1. CsRbCdSnCl6 in R3: r²SCAN formation energy from the elements -1.7 eV/atom
2. 1T-platinum(IV) sulfide: r2SCAN+D3(BJ) V/N 18 Å³/atom; vs experiment: volume = 18.26 Å³/atom (diffraction)
3. Tm2In in P63/mmc: PBEsol V/N 27 Å³/atom; vs experiment: volume = 26.58 Å³/atom (diffraction)
4. MoB4 in P63/mmc: PBEsol phonon-limited basal-plane resistivity at 300 K 24.18 μΩ-cm, phonon-limited resistivity along the c axis at 300 K 3.765 μΩ-cm, electron-phonon coupling constant λ 0.192, electron mean free path at 300 K 27.44 nm
5. Pb3InO in Pm-3m: PBEsol volumetric mass density 10.08 g/cm3, mean NN distance 2.699 Å, lattice parameter along the a axis 4.985 Å, average of the 2 shortest interatomic distances from the Pb site 2.493 Å
6. HfNb2Mo3 in Cmmm: WC calculated bandgap energy 0.0 eV
7. Tl2PbGeBr6 in R3: PBEsol elastic-constant Debye temperature T_D 106.8 K
8. MgCdZnTe3 in R3m: r²SCAN lowest Γ-point phonon frequency excluding acoustic modes (imaginary reported as negative) 29.70 1/cm, directionally averaged lattice thermal conductivity κ_L at 300 K 5.344 W/(m K), phonon thermal conductivity perpendicular to the c-axis at 300 K 5.772 W/(m K), directionally averaged lattice thermal conductivity at 300 K without isotope scattering 5.492 W/(m K)